Calculated properties

r²SCAN run on CdTeMoO₆, nanosheet, uniaxial strain εyy = -1.5%, y in-plane and ⊥ shortest lattice vector finished: electron affinity χ = 4.8 eV
r²SCAN run on TiTaC2 [Pmmn], +0.8% uniaxial strain along [100] (remark: without LO-TO splitting) finished: top zone-centre optical mode = 667 cm⁻¹
GGA-PBEsol run on Ge₂SSe, nanosheet, +4% uniaxial strain along the shortest lattice vector finished: in-plane lateral strain = -2.737 %
GGA-PBE run on rutile vanadium dioxide finished: DOS near EF (about ±0.2 eV) = 0.462 states/eV per atom, spin polarization around the Fermi energy = 97.49 %, maximum site-projected spin moment = 1.175 Bohr magnetons
r²SCAN run on monoclinic Pb₂GeSi [No. 12] finished: volume per atom = 31 Å3/atom
GGA-PBEsol run on matlockite-type yttrium oxychloride finished: GH = 39.10 GPa, VRH-averaged elastic modulus E = 102.0 GPa, C11 = 170.3 GPa, C12 = 55.75 GPa, C13 = 65.69 GPa
GW (G0W0 from PBE) run on tetragonal BaSrZr₂O₆ [No. 123] finished: calculated bandgap energy = 4.7 eV
GGA-PBE run on D022 VPt₃ [No. 139], fixed VAl₃ cell finished: DOS near EF (about ±0.2 eV) = 0.805 states/eV per atom, average vF = 3.615 10⁵ m/s, spin polarization around the Fermi energy = 24.10 %, maximum site-projected spin moment = 0.714 Bohr magnetons, intraband plasma frequency ωp (isotropic average) = 4.981 eV, unscreened plasma energy in the basal plane = 5.262 eV [experiment: unstrained VPt3 (phase not stated): ordered moment = 1 μB (for V, 1.7 K, atomically ordered)]
GGA-PBE run on orthorhombic TiSi₂O₆ [No. 21], uniaxially strained by -2.4% along [010], zero transverse strain finished: lowest Γ-point phonon frequency excluding acoustic modes (imaginary reported as negative) = -82.29 cm⁻¹, mean clamped-ion dielectric constant = 2.755
r2SCANh+SOC run on trigonal ScAlN₂ [No. 156] finished: calculated min. direct gap = 4.349 eV
LDA run on hcp nickel [No. 194] finished: volume per atom = 10 Å3/atom [experiment: Ni (Fm-3m): volume = 10.94 Å³/atom (293 K, diffraction)]
GGA-PBE run on tetragonal HfSiC₂ [No. 115] finished: mass density = 7.194 g/cc, average nearest-neighbor distance = 2.008 angstrom, a-axis lattice constant = 3.318 angstrom, cell length c = 4.834 angstrom, mean Hf-site bond distance (CN = 4) = 2.155 angstrom
GW (G0W0 from PBE) run on t-hafnia finished: calculated min. direct gap = 6.481 eV [experiment: HfO2 (monoclinic, P21/c): smallest direct gap = 5.61 eV (powder, 300 K, diffuse reflectance)]
r²SCAN run on monoclinic TaVO₅ [No. 6] (remark: doubtful: it includes the strain energy of another functional's geometry) finished: heat of formation = -2.7 eV per atom
GGA-PBE run on hexagonal MoNbN₂ [No. 187], +1.6% uniaxial deformation along [0001] finished: mean transverse normal strain = -0.374 %
PET-MAD-S 1.6+D3(BJ) (machine-learned potential) run on Mo2S3Se [C2/m], +1.6% biaxial strain in the (100) plane finished: elastic strain energy = 6.988 meV per atom, avg. in-plane stress (+ = tension) = 3.655 GPa
GGA-PBE run on orthorhombic InAlAs₂ [No. 31], fixed GaAlAs₂ cell finished: calculated bandgap energy = 1.1 eV
HSE run on Cd3MnSe4 [Pmm2] finished: maximum site-projected spin moment = 4.392 Bohr magnetons
HSE run on chromium(III) chloride, nanosheet, ε_biax = +3% in plane finished: electron affinity χ = 4.6 eV
GGA-PBE run on trigonal cesium hexafluorohafnate [No. 164] (remark: doubtful: it includes the strain energy of another functional's geometry) finished: heat of formation = -3.4 eV per atom
GGA-PBEsol run on trigonal Al₃AsSb₂ [No. 156], -3% (101̄0) biaxial strain, out-of-plane dimension fixed finished: hole effective mass (harmonic mean over directions) = 0.208 m_0, elastic strain energy = 23.16 meV per atom, avg. in-plane stress (+ = tension) = -4.791 GPa
EAM (force field) run on tetragonal CoNiAl₂ [No. 123] finished: volume per atom = 13 Å3/atom
PBE+D3(BJ) run on monoclinic In₂TeSe [No. 8], Cm-type order, 56% pairs of dissimilar atoms finished: heat of formation = -0.4 eV per atom
GFN1-xTB (tight binding) run on PtS [P42/mmc], +1.5% biaxial strain in the (001) plane (remark: doubtful: it relaxed to a cell whose proportions differ from the given one's by over 8%; without LO-TO splitting) finished: top zone-centre optical mode = 375 cm⁻¹